DFT results

Compound, Space group, Case, Method, Remark, Result, experimental value
C6H9N3S2, P2_1, -, r2SCAN-L, -, calculated smallest direct gap 2.096 eV, -
W4GaTe4Se4, F-43m, -, DFT-PBEsol, -, formation energy -0.30 eV/atom, -
SrPdZnAs2, I-4m2, -, DFT-HSE06, -, density of states within about 0.2 eV of the Fermi level 0.356 states/eV per atom, -
TiPtPb, F-43m, -, PET-OMat-S+D3(BJ) (machine-learned potential), -, volume 20.5 Å³/atom, -
Ca2MgPt4Al3, P-4m2, -, DFT (LDA), -, density of states within about 0.2 eV of the Fermi level 0.472 states/eV per atom, -
Cs2TaCl6, P-3m1, -, MACE-MPA-0 (machine-learned potential), -, formation energy -1.80 eV/atom, "Cs2TaCl6 (Fm-3m): formation enthalpy = -1711 kJ/mol, or -1.97 eV/atom (single crystal, 298 K)"
ordered Sr0.5Ca0.5P2, C2, -, r2SCAN+rVV10, -, calculated band gap 0.00 eV, -
scandium oxide (Sc2O3), C2/m, +2.4% shear strain between [001] and [010], DFT-PBEsol, -, electron effective mass 2.47 m_e, -
C8H7BrO2, P-1, -1% biaxial strain in the (001) plane, r2SCAN+D3(BJ), -, "energy relative to the unstrained cell 0.122 meV/atom; mean in-plane stress, positive in tension -0.218 GPa", -
Pt5Mn, P4/mmm, -, PET-OMat-S (machine-learned potential), not the ground state; without LO-TO splitting, highest zone-center phonon 244 cm-1, -
InScZnO4, R3m, -, DFT-PBEsol, -, bulk modulus 156 GPa, -
C3H5N3O4, Cc, at 3 GPa, PET-MAD-S 1.6+D3(BJ) (machine-learned potential), without LO-TO splitting, highest zone-center phonon 3362 cm-1, C3H5N3O4 (Cc) at ambient pressure: highest zone-centre phonon = 3142 cm⁻¹ (infrared)
Mg3Au4Ga, P4/mmm, -, DFT-PBEsol, -, bulk modulus 97 GPa, -
SnPtSSe3, Pm, -, MACE-MPA-0+D3(BJ) (machine-learned potential), -, volume 22.4 Å³/atom, -
ordered TiRhSb0.75As0.25, P-43m, -, DFT-PBEsol, -, formation energy -0.85 eV/atom, -
ZrW4Se10, P-3m1, -, rSCAN, -, density of states within about 0.4 eV of the Fermi level 0.428 states/eV per atom, -
cadmium aluminate (CdAl2O4), P-42m, -, DFT-PBEsol, -, bulk modulus 109 GPa, -
BaLaCuS2Se, Cmcm, +3% biaxial strain in the (100) plane, DFT-r2SCAN, -, volume 28.0 Å³/atom, -
Pb2Hg3S4Se, R3m, -, PET-MAD-S 1.6 (machine-learned potential), -, volume 30.3 Å³/atom, -
CsH, Pm-3m, +3% biaxial strain in the (111) plane, DFT (LDA), -, electron effective mass 0.37 m_e, -
Cu2SnTe3, Cc, -1% uniaxial strain along [001], DFT-PBEsol, -, calculated band gap 0.00 eV, -
Ag2SbGaTe4, C2, -, r2SCAN+D3(BJ), -, calculated band gap 0.55 eV, -
Fe6C3N2, R-3m, at 2 GPa, DFT-r2SCAN, -, change in volume -0.875 %, -
Ni2In, P-3m1, -, WC, doubtful: it includes the strain energy of another functional's geometry, energy relative to the P63/mmc structure -25.87 meV/atom, -